DFT results

PET-OMat-S+D3(BJ) (machine-learned potential) predicts that IO2F (#9) (remark: without LO-TO splitting) has a highest optical phonon frequency at Γ of 853 1/cm. CHGNet 0.3.0+D3(BJ) (machine-learned potential) predicts that 3R-MoSe2 (remark: without LO-TO splitting) has a highest optical phonon frequency at Γ of 307 1/cm. Measurements on MoSe2 (monolayer, P63/mmc) find a highest zone-centre phonon of 355.1 cm⁻¹ (monolayer, 4 K, near-resonant Raman). HSE06+D3(BJ) predicts that ReMoS3Te (#156) (at 1.5 GPa) (remark: without LO-TO splitting) has a highest optical phonon frequency at Γ of 493 1/cm. optB88-vdW gives CuO (#131) (remark: without LO-TO splitting) a highest optical phonon frequency at Γ of 528 1/cm. Measurements on CuO (monoclinic (tenorite), C2/c) find a highest zone-centre phonon of 625 cm⁻¹ (powder, 300 K, Raman spectroscopy). PBEsol gives La2Rh4NiPdB2 (I4/mmm) (-3% uniaxial strain along [001]) (remark: without LO-TO splitting) a highest optical phonon frequency at Γ of 678 1/cm. SevenNet-0 (machine-learned potential) predicts that Co5Al2 (#166) (remark: without LO-TO splitting) has a highest optical phonon frequency at Γ of 405 1/cm. r²SCAN predicts that AuCrO2 (#194) (remark: not the ground state; without LO-TO splitting) has a highest optical phonon frequency at Γ of 684 1/cm. HSE06+D3(BJ) gives ThOHBr (#166) (at the lattice parameters of ThOHCl) (remark: without LO-TO splitting) a highest optical phonon frequency at Γ of 1376 1/cm. PBEsol predicts that CdZn4Se4Te (#44) (remark: without LO-TO splitting) has a highest optical phonon frequency at Γ of 227 1/cm. LC-ωPBE+SOC gives Cs4Zn2SnSi (#38) (remark: without LO-TO splitting) a highest optical phonon frequency at Γ of 363 1/cm. HSE12 gives C11b Cr2Al (#139) (uniaxial strain ε = -2% along [100]) (remark: without LO-TO splitting) a highest optical phonon frequency at Γ of 455 1/cm. PET-OMAD-S (machine-learned potential) predicts that L12 TaRh3 (remark: without LO-TO splitting) has a highest optical phonon frequency at Γ of 224 1/cm. vdW-DF3-opt2 gives CsScS2 (#194) (remark: without LO-TO splitting) a highest optical phonon frequency at Γ of 358 1/cm. HSE06 predicts that SrCu5 (F-43m) (on the lattice of SrAu5) (remark: without LO-TO splitting) has a highest optical phonon frequency at Γ of 117 1/cm. r²SCAN gives Al2ZrO5 (#63) (remark: without LO-TO splitting) a highest optical phonon frequency at Γ of 857 1/cm. HSE06 predicts that Nb3Ni (Pm-3n) (remark: without LO-TO splitting) has a highest optical phonon frequency at Γ of 317 1/cm. r²SCAN predicts that Ti3GaC (#63) (remark: without LO-TO splitting) has a highest optical phonon frequency at Γ of 633 1/cm. PBEsol gives InGa2Sb3 (#36) (remark: without LO-TO splitting) a highest optical phonon frequency at Γ of 215 1/cm. PET-OMAD-S (machine-learned potential) predicts that Zr6WPt (I4/mmm) (at 4.5 GPa) (remark: without LO-TO splitting) has a highest optical phonon frequency at Γ of 202 1/cm. SevenNet-l3i5 (machine-learned potential) gives Pt2Ge (#194) (remark: doubtful: it relaxed to a cell whose proportions differ from the given one's by over 8%; without LO-TO splitting) a highest optical phonon frequency at Γ of 202 1/cm. PBEsol+D3 predicts that Rb2NaAuO (#123) (remark: without LO-TO splitting) has a highest optical phonon frequency at Γ of 447 1/cm. PBEsol predicts that AlNbO4 (#65) (uniaxial strain ε = +3% along [100]) (remark: without LO-TO splitting) has a highest optical phonon frequency at Γ of 776 1/cm. PET-OMat-S (machine-learned potential) predicts that Fe3SnAl2 (#123) (remark: without LO-TO splitting) has a highest optical phonon frequency at Γ of 314 1/cm. r²SCAN gives CaPtSiGe2 (#107) (remark: without LO-TO splitting) a highest optical phonon frequency at Γ of 377 1/cm.